1. 3R-MoS2 [R3m], at 1 GPa: vdW-DF-cx (remark: without LO-TO splitting) highest zone-center phonon frequency 465 cm⁻¹ [lab value: MoS2 (P63/mmc) at ambient pressure: highest zone-centre phonon 470 cm⁻¹ (300 K, infrared reflectivity)]
2. Ti4CuAl3 [P4/mmm]: MACE-MPA-0 (machine-learned potential) (remark: without LO-TO splitting) highest zone-center phonon frequency 299 cm⁻¹
3. intermetallic CuYIn [#194]: LDA formation energy -0.4 eV per atom
4. intermetallic TiCoRuCu [#216]: RPA@PBEsol (remark: doubtful: it includes the strain energy of another functional's geometry) formation energy -0.1 eV per atom
5. titanium vanadium tungsten nitride (TiVW2N4) [#38]: r2SCAN density 11.31 g/cm³, mean distance to the nearest neighbour 2.132 Å, lattice constant a 2.836 Å, lattice constant b 5.514 Å, lattice constant c 9.811 Å, mean distance from the V site to its 6 nearest neighbours 2.136 Å
6. tin germanide (SnGe) [#166], under an applied pressure of 2 GPa: PET-MAD-S 1.6 (machine-learned potential) volume 28 Å³ per atom
7. BaMgAl3 [I-4m2], on the lattice of BaMgGa3: PBEsol resistivity times mean free path, ρλ (along c) 24.79 10⁻¹⁶ Ω m²
8. anti-Ruddlesden-Popper Ca4Sb2O [I4/mmm], on the lattice of Ca4Bi2O: evGW0@r²SCAN calculated smallest direct gap 2.574 eV